Calculated properties

When In2CS [P3m1] ((0001) plane strained biaxially by +1%) is calculated with DFT (PBEsol), the a-axis lattice constant is 3.828 Å, the cell parameter along the c axis is 6.590 Å, the ρ_calc is 5.435 g/cm³, the average nearest-neighbor distance is 2.278 Å, the minimum distance from S to its nearest neighbors is 2.556 Å and the maximum first-shell S–neighbour separation r_max is 2.745 Å.
When AlGa2InO6 [R3] is calculated with DFT (PBEsol), the a-axis lattice constant is 5.078 Å, the cell parameter along the c axis is 13.64 Å, the ρ_calc is 6.169 g/cm³ and the average nearest-neighbor distance is 1.936 Å.
When MgSc2O4 [R3m] (10 GPa) is calculated with DFT (PBEsol), the a-axis lattice constant is 3.335 Å, the cell parameter along the c axis is 24.79 Å, the ρ_calc is 3.718 g/cm³, the average nearest-neighbor distance is 1.973 Å, the minimum distance from O to its nearest neighbors is 1.934 Å and the maximum first-shell O–neighbour separation r_max is 2.181 Å.
We ran DFT (PBE) on Bi7Sb [R3m] (+1% uniaxial strain along [0001]) and found that its a-axis lattice constant is 9.096 Å, its cell parameter along the c axis is 12.27 Å, its ρ_calc is 8.982 g/cm³, its average nearest-neighbor distance is 3.061 Å, its minimum distance from Bi to its nearest neighbors is 3.026 Å and its maximum first-shell Bi–neighbour separation r_max is 3.101 Å.
When Ga4SeS3 [P3m1] is calculated with PBE+D3(BJ), the a-axis lattice constant is 3.632 Å, the cell parameter along the c axis is 15.51 Å, the ρ_calc is 4.254 g/cm³, the average nearest-neighbor distance is 2.375 Å, the minimum distance from Ga to its nearest neighbors is 2.352 Å and the maximum first-shell Ga–neighbour separation r_max is 2.447 Å.
When GaInS2 [P-3m1] ((0001) plane strained biaxially by -0.75%) is calculated with PBE+D3(BJ), the a-axis lattice constant is 3.695 Å, the cell parameter along the c axis is 15.94 Å, the ρ_calc is 4.380 g/cm³, the average nearest-neighbor distance is 2.434 Å, the minimum distance from Ga to its nearest neighbors is 2.376 Å and the maximum first-shell Ga–neighbour separation r_max is 2.624 Å.
We ran DFT (PBE) on Cu4SiCO6 [C2] (8 GPa) and found that its a-axis lattice constant is 5.689 Å, its unit cell dimension b is 10.37 Å, its cell parameter along the c axis is 5.471 Å, its ρ_calc is 4.248 g/cm³, its average nearest-neighbor distance is 1.597 Å and its minimum distance from C to its nearest neighbors is 1.275 Å.
When SnZn3Pd3Ge [Pm] ((001) plane strained biaxially by +1.2%) is calculated with DFT (PBEsol), the a-axis lattice constant is 4.778 Å, the unit cell dimension b is 4.523 Å, the cell parameter along the c axis is 5.693 Å, the ρ_calc is 9.541 g/cm³, the average nearest-neighbor distance is 2.662 Å and the minimum distance from Ge to its nearest neighbors is 2.670 Å.
We ran r2SCAN meta-GGA on Sn3SiO8 [P2/m] (10 GPa) and found that its a-axis lattice constant is 4.520 Å, its unit cell dimension b is 3.063 Å, its cell parameter along the c axis is 9.170 Å, its ρ_calc is 6.701 g/cm³ and its average nearest-neighbor distance is 1.919 Å.
When Pb3Ga [P63/mmc] ((0001) plane strained biaxially by +2%) is calculated with DFT (PBE), the a-axis lattice constant is 6.980 Å, the cell parameter along the c axis is 5.695 Å, the ρ_calc is 9.556 g/cm³, the average nearest-neighbor distance is 3.444 Å, the minimum distance from Ga to its nearest neighbors is 3.470 Å and the maximum first-shell Ga–neighbour separation r_max is 3.490 Å.
We ran DFT (PBE) on GeSiO4 [C2] ((001) plane strained biaxially by -2.4%) and found that its a-axis lattice constant is 4.923 Å, its unit cell dimension b is 8.770 Å, its cell parameter along the c axis is 8.594 Å, its ρ_calc is 2.949 g/cm³, its average nearest-neighbor distance is 1.657 Å and its minimum distance from Ge to its nearest neighbors is 1.742 Å.
We ran DFT (PBE) on Al4NiTb [Cmcm] and found that its a-axis lattice constant is 4.069 Å, its unit cell dimension b is 15.43 Å and its cell parameter along the c axis is 6.626 Å.
We ran r2SCAN meta-GGA on HfTiN2 [C2/m] (C2/m order) and found that its a-axis lattice constant is 10.33 Å, its unit cell dimension b is 3.113 Å, its cell parameter along the c axis is 8.791 Å, its ρ_calc is 9.934 g/cm³, its average nearest-neighbor distance is 2.137 Å and its lattice angle β of the conventional cell is 115.5 degrees.
When GaInSc2N4 [I4/mmm] ((001) plane strained biaxially by -1.5%) is calculated with DFT (PBE), the a-axis lattice constant is 4.450 Å, the cell parameter along the c axis is 9.141 Å, the ρ_calc is 6.063 g/cm³, the average nearest-neighbor distance is 2.198 Å, the minimum distance from N to its nearest neighbors is 2.151 Å and the maximum first-shell N–neighbour separation r_max is 2.420 Å.
In experiments on unstrained In2Au4Rb (I4/mcm), a = 8.835, c = 8.274 Å (293 K, diffraction). We ran r2SCAN meta-GGA on In2Au4Rb [I4/mcm] (+0.8% uniaxial strain parallel to [001]) and found that its a-axis lattice constant is 8.952 Å, its cell parameter along the c axis is 8.331 Å, its ρ_calc is 10.97 g/cm³, its average nearest-neighbor distance is 2.866 Å, its minimum distance from In to its nearest neighbors is 2.795 Å and its maximum first-shell In–neighbour separation r_max is 2.963 Å.
We ran DFT-LDA on NbTaLi2O6 [C2] and found that its a-axis lattice constant is 4.985 Å, its unit cell dimension b is 9.513 Å, its cell parameter along the c axis is 4.935 Å, its ρ_calc is 5.592 g/cm³, its average nearest-neighbor distance is 1.963 Å and its lattice angle β of the conventional cell is 103.1 degrees.
We ran DFT (PBEsol) on Sn2Ge5Si [R3m] and found that its a-axis lattice constant is 4.114 Å, its cell parameter along the c axis is 41.26 Å, its ρ_calc is 5.178 g/cm³, its average nearest-neighbor distance is 2.510 Å, its minimum distance from Sn to its nearest neighbors is 2.581 Å and its maximum first-shell Sn–neighbour separation r_max is 2.719 Å.
We ran DFT (PBE) on GaAlSe3 [C2/m] (at 1 GPa) and found that its a-axis lattice constant is 16.33 Å, its unit cell dimension b is 3.835 Å, its cell parameter along the c axis is 7.420 Å, its ρ_calc is 4.890 g/cm³, its average nearest-neighbor distance is 2.457 Å and its minimum distance from Se to its nearest neighbors is 2.396 Å.
We ran PBE+D3(BJ) on V2Mo2S7Te [P3m1] ((0001) plane strained biaxially by +1%) and found that its a-axis lattice constant is 3.221 Å, its cell parameter along the c axis is 23.81 Å, its ρ_calc is 5.013 g/cm³, its average nearest-neighbor distance is 2.407 Å, its minimum distance from Mo to its nearest neighbors is 2.383 Å and its maximum first-shell Mo–neighbour separation r_max is 2.415 Å.
Experiment gives GaMnCo2 (L21 full Heusler, Fm-3m) at ambient pressure a = 5.77 Å (300 K, powder XRD). We ran DFT (PBEsol) on Heusler GaMnCo2 (8 GPa) and found that its a-axis lattice constant is 5.570 Å, its ρ_calc is 9.323 g/cm³, its average nearest-neighbor distance is 2.412 Å, its minimum distance from Mn to its nearest neighbors is 2.412 Å, its maximum first-shell Mn–neighbour separation r_max is 2.412 Å and its ΔV/V is -3.322 %.
We ran DFT (PBEsol) on In4NPSb2 [R3m] (at 1 GPa) and found that its a-axis lattice constant is 4.166 Å, its cell parameter along the c axis is 42.31 Å, its ρ_calc is 5.857 g/cm³ and its average nearest-neighbor distance is 2.487 Å.
We ran rev-vdW-DF2 on W2NCl8 [P-1] ((001) plane strained biaxially by +1%) and found that its a-axis lattice constant is 6.285 Å, its unit cell dimension b is 6.346 Å, its cell parameter along the c axis is 6.946 Å, its ρ_calc is 4.068 g/cm³, its average nearest-neighbor distance is 2.192 Å and its minimum distance from Cl to its nearest neighbors is 2.273 Å.
We ran DFT (PBE) on GeSi7 [Cmm2] (4.5 GPa) and found that its a-axis lattice constant is 3.835 Å, its unit cell dimension b is 9.319 Å, its cell parameter along the c axis is 9.386 Å, its ρ_calc is 2.666 g/cm³, its average nearest-neighbor distance is 2.331 Å and its minimum distance from Si to its nearest neighbors is 2.319 Å.
When CuSr2Cl4I2 [I4/mmm] (1.5 GPa) is calculated with r2SCAN meta-GGA (remark: doubtful), the a-axis lattice constant is 7.326 Å, the cell parameter along the c axis is 10.13 Å, the ρ_calc is 3.876 g/cm³, the minimum distance from Cl to its nearest neighbors is 2.237 Å, the maximum first-shell Cl–neighbour separation r_max is 2.237 Å and the ΔV/V is -8.738 %.